{"formula": "RbSrBi", "sg": "P4/nmm", "xc": "vdW-DF2", "atomic volume [Å^3/atom]": 50.3}
{"formula": "Na3 S4 Sb1", "sg": "P-43m, #215", "xc": "PBEsol", "atomic volume [Å^3/atom]": 28.5, "measured": "Na3 S4 Sb1 (P-421c): volume = 23.39 Å³/atom (diffraction)"}